Simulation summary

r2SCAN meta-GGA predicts that triclinic Cu2Pb5Sr2S8 (#2) has a formation energy of -0.98 eV per atom.

rev-vdW-DF2 predicts that monoclinic SnZrSe3 (#11) has a density of 5.40 g/cm³.

r2SCAN meta-GGA gives cubic Pd2ZrSc (#225) a magnetic moment of 0.00 μB per atom.

r2SCAN+rVV10 predicts that the (100) surface of LiCuSnTe2 (Pnma) has a surface energy of 0.33 J/m².

r2SCAN meta-GGA gives Rb3Bi2(PO4)3 (C2/c) a density of 4.85 g/cm³, an energy above competing phases of 49 meV/atom and a cohesive energy of 4.74 eV/atom.

r2SCAN meta-GGA predicts that cubic NiNb3 (#223) has a formation energy of -0.07 eV per atom.

GGA-PBEsol predicts that the (211) surface of A15 Mo3Sn (Pm-3n) has a surface energy of 2.47 J/m².

r2SCAN meta-GGA predicts that a (0001)-oriented surface of ilmenite-type MgGeO3 (#148) has a surface energy of 1.14 J/m².

r2SCAN meta-GGA gives tetragonal AlMn8Si7N16 (#81) a density of 4.34 g/cm³, an energy above competing phases of 29 meV/atom, a cohesive energy of 5.36 eV/atom and a states at Fermi level of 0.27 per eV per atom.

r2SCAN meta-GGA predicts that a (0 0 1)-oriented surface of orthorhombic ordered HfGa0.5Al0.5 (#38) has a surface energy of 1.76 J/m².

evGW0 from r2SCAN gives BiGa3O6F2 (Cmmm) a least direct gap by evGW0 of 2.69 eV.

r2SCAN+rVV10 predicts that trigonal Zr5Y3CsN9 (#156) has a shear modulus of 110 GPa and a Young's modulus of 273 GPa.

r2SCAN+rVV10 predicts that LiInSiTeSe3 (P1) has a bulk modulus of 26 GPa.

r2SCAN meta-GGA predicts that Ca3Hf5C5O3 (P4/nmm) has a volume of 12.9 Å³ per atom.

As measured, AgSbO3 (Fd-3m) has an optical gap of 2.3 eV (at room temperature, by spectroscopic ellipsometry, on a polished pressed pellet). As measured, AgSbO3 (ilmenite, R-3) has a band gap of 2.5 eV (ceramic, 300 K, spectroscopic ellipsometry). HSE06 hybrid DFT gives AgSbO3 (Pmma) a computed least direct gap of 1.86 eV and a computed band gap with spin-orbit coupling of 1.54 eV.

In the lab, Cu2O (Pn-3m) shows a volume of 12.97 Å³/atom (diffraction). r2SCAN+U+rVV10 gives orthorhombic Cu2O (#46) a volume of 12.7 Å³ per atom.

HSE06 hybrid DFT gives triclinic Te3SO12 (#2) a computed least direct gap of 2.01 eV.

r2SCAN meta-GGA gives the (211) surface of Hg2Mn2O7 (Fd-3m) a surface energy of 0.59 J/m².

r2SCAN+U gives a (11-20)-oriented surface of LN-type TiZnO3 an adsorption energy of NH3 on a metal or metalloid ion of -1.28 eV.

r2SCAN meta-GGA predicts that the (010) surface of Zr3AlGe2Si3 (Cmcm) has a work function of 4.52 eV.

r2SCAN meta-GGA gives CaPb2MgO6 (R-3) a density of 7.16 g/cm³, an energy above competing phases of 26 meV/atom and a cohesive energy of 4.50 eV/atom.

the study of adsorption in HSE06+D4 (starting from r2SCAN's structures) gives a (0 0 1)-oriented surface of triclinic Pt2Ir6B8IBr2 (#2) an adsorption energy of H by HSE06+D4 of -0.41 eV.

HSE06 hybrid DFT gives langasite-type NbAl3Ca3Si2O14 a formation energy of -3.12 eV per atom.

RPBE predicts that a (0 0 1)-oriented surface of orthorhombic Ta2SiB2 (#59) (slab: large) has an adsorption energy of H by RPBE of -0.25 eV.

r2SCAN meta-GGA predicts that cubic AlCo4Fe3 (#229) has a volume of 11.4 Å³ per atom.

HSE06 hybrid DFT predicts that monoclinic AlMgCaPN4 (#7) has a computed least direct gap of 4.36 eV.

r2SCAN+rVV10 gives Cs2MgSnS4 (C2) a bulk modulus of 16 GPa.

HSEsol predicts that triclinic Zn30OTe24S5 (#1) has a volume of 25.7 Å³ per atom.

r2SCAN meta-GGA gives monoclinic Nb3ZrN5 (#8) a bulk modulus of 253 GPa.

r2SCAN+rVV10 gives MgNiO3 (P-31c) a density of 4.72 g/cm³, an energy above competing phases of 26 meV/atom and a cohesive energy of 4.82 eV/atom.

r2SCAN meta-GGA gives NaNbB2O6 (Cmc21) a computed band gap of 4.54 eV.

r2SCAN+rVV10 predicts that tetragonal Ga2Te3 (#82) has a bulk modulus of 33 GPa.